DFT results

We ran DFT-PBE on the neutral sulfur vacancy (V_S) (next to 3 Cd and 1 Hg) in trigonal CdHgZnS3 (#156) (biaxially strained by +2% in the (0001) plane (ordered-cell indices), supercell of 24 atoms) and found that its mean radial displacement of the defect's first coordination shell (positive outward) is -0.219 Å and its largest host-atom relaxation distance is 1.529 Å.
When trigonal MgCdZnO3 (#156) is calculated with MACE-MPA-0 (machine-learned potential), the bulk modulus is 146 GPa.
When ZnCdSnO4 (Pmc21) is calculated with DFT-PBE (remark: doubtful: it includes the strain energy of another functional's geometry), the Cd2SnO4–Zn2SnO4 mixing energy (Pbam endmembers as reference) is 38.69 meV atom⁻¹.
When the (010) facet of monoclinic Ru2PtNi (#8) (film 8.0 angstroms in thickness) is calculated with DFT-PBEsol, the average distance from each atom to its closest neighbor is 2.510 Å, the distance between the top and bottom atomic planes of the slab is 6.636 Å and the minimum distance between any two atoms is 2.463 Å.
We ran DFT-PBEsol on the (11-20) surface of FeMo2 (P-3m1) (4.3 Å film) and found that its average distance from each atom to its closest neighbor is 2.499 Å, its distance between the top and bottom atomic planes of the slab is 2.073 Å and its minimum distance between any two atoms is 2.491 Å.
When rhombohedral Sn2CGe (#160) is calculated with DFT-PBE, the electronic DOS in a window of about ±0.2 eV centered on the Fermi energy is 0.187 states/eV per atom and the avg. Fermi velocity v_F is 4.450 10⁵ m/s.
We ran DFT-PBEsol on the (010) facet of orthorhombic ordered Mg0.5Zn0.5O (#26) (film 5.6 angstroms in thickness) and found that its CBM depth below vacuum is 3.35 eV.
We ran r²SCAN+D3(BJ) on orthorhombic HfTaNbC3 (#44) and found that its formation enthalpy is -0.89 eV per atom.
We ran DFT-PBEsol on trigonal Mg5ZnS6 (#157) and found that its ρ is 2.390 g/cm^3, its average distance from each atom to its closest neighbor is 2.394 Å, its lattice parameter a is 6.899 Å, its c is 6.392 Å, its Zn–neighbour distance averaged over the 4 closest atoms is 2.338 Å and its Mg–neighbour distance averaged over the 4 closest atoms is 2.444 Å.
When a sheet of skippenite (Bi2Se2Te) (R-3m) (1 layer) is calculated with DFT-PBE, the ionization potential (IP) is 5.68 eV.
When a two-dimensional structure of monoclinic BiSb3Te6 (#6) (N = 2 layers) is calculated with HSEsol, the ionization potential (IP) is 4.98 eV.
We ran PBE+D3(BJ) on a two-dimensional structure of hexagonal NbSSe (#186) (1L) and found that its electronic DOS in a window of about ±0.2 eV centered on the Fermi energy is 0.904 states/eV per atom.
We ran AM05 on orthorhombic InPbI3 (#63) and found that its computed E_gap is 1.82 eV.
When a sheet of SnSSe (C2/m) (2 layers) is calculated with rev-vdW-DF2, the CBM depth below vacuum is 5.48 eV.
We ran PET-OMat-S (machine-learned potential) on the (11-20) surface of CoNiGe2Si2 (R3m) (3.9 Å film) and found that its specific surface energy is 1.14 J/m2.
When the (100) facet of tetragonal STO (film 8.3 angstroms in thickness) is calculated with DFT-PBE, the computed E_gap is 2.39 eV. As measured, SrTiO3 (perovskite, I4/mcm) has a band gap of 3.25 eV (single crystal, 8 K, time-gated photoluminescence).